Simulation summary

As measured, YPO4 (I41/amd) has a band gap of 8.1 eV. With r2SCANh, we obtain for xenotime yttrium phosphate (on the r2SCAN structure) a calculated VBM–CBM gap of 7.56 eV.

In experiments on Y2S3 (P21/m), the band gap is 2.58 eV (monoclinic). Calculations on δ-yttrium sulfide (on the r2SCAN structure) with B3LYP yield a calculated VBM–CBM gap of 2.85 eV.

Calculations on 1:2 ordered perovskite barium magnesium niobate with B3LYP yield a calculated VBM–CBM gap of 4.63 eV.

Calculations on KNbO$_{3}$ (potassium niobate) (space group Pm-3m) with revPBE yield a calculated VBM–CBM gap of 1.51 eV.

With DFT (PBEsol), we obtain for K$_{2}$ReH$_{9}$ (potassium nonahydridorhenate) (space group P-62m) a calculated VBM–CBM gap of 5.10 eV.

In the lab, Zn3As2 (α) shows a band gap of 0.93 eV (298 K). Calculations on Zn$_{3}$As$_{2}$ (zinc arsenide) (space group P4$_{2}$/nmc) with vdW-DF-cx yield a calculated VBM–CBM gap of 0.00 eV.

Calculations on Bi$_{3}$(TeO$_{6}$)(BO$_{3}$) (space group P6$_{3}$) with r2SCAN0 yield a calculated VBM–CBM gap of 5.12 eV.

Measurements on CsErZnSe3 (Cmcm) find an optical gap of 2.56 eV (for the face normal to the 10.9 Å axis, at an unstated temperature, by optical absorption, on a single crystal). Calculations on CsErZnSe$_{3}$ (space group Cmcm) with revPBE+D3 (remark: 4f levels left out) yield a calculated VBM–CBM gap of 2.24 eV.

In experiments on BaZrS3 (Pnma), the band gap is 1.81 eV (distorted perovskite, ceramic, 300 K, photoluminescence). With r2SCAN0, we obtain for perovskite BaZrS3 (space group Pnma) (on the r2SCAN+rVV10 structure) a calculated VBM–CBM gap of 2.69 eV.

With hybrid DFT (HSE06), we obtain for In$_{2}$BP$_{3}$O$_{12}$ (space group P6$_{3}$/m) (on the r2SCAN structure) a calculated VBM–CBM gap of 6.06 eV.

Measurements on Cs3Sb2Cl9 (P321) find an optical gap of 2.86 eV (single crystal, 295 K, UV-vis absorption edge). Calculations on trigonal cesium antimony chloride (space group P321) (on the r2SCAN+rVV10 structure) with HISS yield a calculated VBM–CBM gap of 3.17 eV.

Measurements on LaSb (Fm-3m) find a band gap of 0 eV (NaCl type, a metal, no gap). With mBJ, we obtain for rock-salt lanthanum antimonide (space group Fm-3m) (on the r2SCAN+rVV10 structure) a calculated VBM–CBM gap of 0.09 eV.

Measurements on VMoO5 (P4/n) find an optical gap of 0.9 eV (direct allowed extrapolation, lower of two edges, photoacoustic spectroscopy). Calculations on VMoO$_{5}$ (vanadyl molybdate) (space group P4/n) (on the r2SCAN+U+rVV10 structure) with LC-ωPBE yield a calculated VBM–CBM gap of 8.87 eV.

In experiments on CsDyCdSe3 (Cmcm), the band gap is 2.51 eV (single crystal, (001) face). With RPBE, we obtain for CsDyCdSe$_{3}$ (space group Cmcm) (remark: 4f levels left out) a calculated VBM–CBM gap of 2.15 eV.

In the lab, ScN (Fm-3m) shows a band gap of 1.2 eV (rock salt, ARPES). With r2SCAN0, we obtain for rock-salt scandium nitride (space group Fm-3m) a calculated VBM–CBM gap of 1.84 eV.

With HSE06, corrected for spin-orbit coupling, we obtain for scheelite-type hafnium germanate a calculated VBM–CBM gap of 6.22 eV.

In experiments on Pb5S2I6 (C2/m), the optical gap is 2.0 eV (single crystal, 298 K, approximate value, reflectance). With G0W0@PBE, we obtain for Pb$_{5}$S$_{2}$I$_{6}$ (space group C2/m) (on the r2SCAN+rVV10 structure) a calculated VBM–CBM gap of 2.56 eV.

In experiments on CuInS2 (I-42d), the band gap is 1.53 eV (chalcopyrite). With rev-vdW-DF2, we obtain for roquesite (copper indium sulfide) a calculated VBM–CBM gap of 0.00 eV.

In the lab, CsBa2SnS4Cl (α, monoclinic) shows a band gap of 2.6 eV. Calculations on CsBa2SnS4Cl (space group P21/c) (on the r2SCAN+rVV10 structure) with G0W0@HSE06 yield a calculated VBM–CBM gap of 4.70 eV.

Experiment gives GaF3 (R-3c) a band gap of 9.8 eV. With G0W0@r2SCAN, we obtain for rhombohedral gallium fluoride (on the r2SCAN structure) a calculated VBM–CBM gap of 10.17 eV.

As measured, KI (Fm-3m) has a band gap of 6.3 eV. With HSE06, changed by as much as spin-orbit coupling changes the semilocal one, we obtain for KI (space group Fm-3m) (on the r2SCAN+rVV10 structure) a calculated VBM–CBM gap of 4.72 eV.

As measured, BaO (Fm-3m) has a band gap of 3.98 eV (NaCl structure, 2 K, direct, at X). With DFT (r2SCAN), we obtain for rock-salt BaO (space group Fm-3m) a calculated VBM–CBM gap of 2.38 eV.

Measurements on ZnSnAs2 (I-42d) find a band gap of 0.73 eV (chalcopyrite, at Γ). Calculations on chalcopyrite zinc tin arsenide with optB86b-vdW yield a calculated VBM–CBM gap of 0.00 eV.

In the lab, AgGaS2 (I-42d) shows a band gap of 2.7 eV (chalcopyrite, 298 K). With r2SCAN+D4, we obtain for tetragonal silver gallium sulfide a calculated VBM–CBM gap of 1.61 eV.

Calculations on K2Te (space group Fm-3m) (on the r2SCAN+rVV10 structure) with G0W0@HSE06 yield a calculated VBM–CBM gap of 4.21 eV.

Experimentally, BaCuTeF (P4/nmm) has a band gap of 2.3 eV. With LC-ωPBE, we obtain for BaCuTeF (space group P4/nmm) (on the r2SCAN structure) a calculated VBM–CBM gap of 6.23 eV.

Experimentally, NiS2 (Pa-3) has a band gap of 0.27 eV. With PBE+U, we obtain for pyrite-type NiS2 (space group Pa-3) a calculated VBM–CBM gap of 1.48 eV.

With DFT (r2SCAN), we obtain for WCl$_{4}$ (tungsten tetrachloride) (space group C2/m) a calculated VBM–CBM gap of 0.47 eV.

In the lab, CsAuBr3 (I4/mmm) shows an optical gap of 1.6 eV (distorted perovskite, optical reflectivity). With hybrid DFT (HSE06), we obtain for tetragonal CsAuBr3 perovskite (space group I4/mmm) a calculated VBM–CBM gap of 1.58 eV.

As measured, NaNO2 (Imm2) has an optical gap of 3.22 eV (77 K, optical absorption onset). Calculations on ferroelectric sodium nitrite with hybrid DFT (HSE06) yield a calculated VBM–CBM gap of 4.52 eV.

Calculations on TlBiTe$_{2}$ (thallium bismuth telluride) (space group R-3m) (on the r2SCAN+rVV10 structure) with QSGW with the vertex yield a calculated VBM–CBM gap of 0.74 eV.

Measurements on Ag2WO4 (Pnn2) find an optical gap of 3.22 eV (at an unstated temperature, on a commercial sample). With DD-r2SCANH with spin-orbit coupling, we obtain for Ag$_{2}$WO$_{4}$ (silver tungstate) (space group Pnn2) (on the HSE06 structure) a calculated VBM–CBM gap of 3.96 eV.